Calculated properties

PET-MAD-S 1.6+D3(BJ) (machine-learned potential) gives Ga₃Al₄P₇ (I4̄m2) a volume of 20 Å³ per atom.

DFT (LDA) gives ScTa₂Fe₃ (P4/mmm) a density of states within about 0.4 eV of the Fermi level of 0.881 states/eV per atom, a spin polarisation near the Fermi level of 26.92 % and a largest spin moment on one atom of 0.660 μB.

LDA+U predicts that AgFe₂IO₆ (R3) has a net magnetic moment of 0.0 μB per atom.

hybrid DFT (HSE06) gives HfGa₇ (Fm3̄m) a lowest optical phonon at the zone centre (negative if imaginary) of -30.78 cm⁻¹.

r²SCAN+rVV10 gives CuNiGe₃O₈ (Cm) (-2.25% isotropic strain within the (100) plane) a largest spin moment on one atom of 1.671 μB, an energy relative to the unstrained cell of 14.86 meV/atom and a mean in-plane stress, positive in tension of -10.66 GPa.

r²SCAN+SOC gives Ti₃Pt (Pm3̄n) (under 3 GPa pressure) a volume of 16 Å³ per atom. Experimentally, Ti3Pt (Pm-3n) at ambient pressure has a volume of 15.91 Å³/atom (diffraction).

DFT (LDA) gives Ca₂Rh (Fm3̄m) a formation energy of -0.2 eV per atom.

DFT (r2SCAN) predicts that Zr₂Ir₃Cd₂ (R3̄m) has a theoretical band gap of 0.0 eV.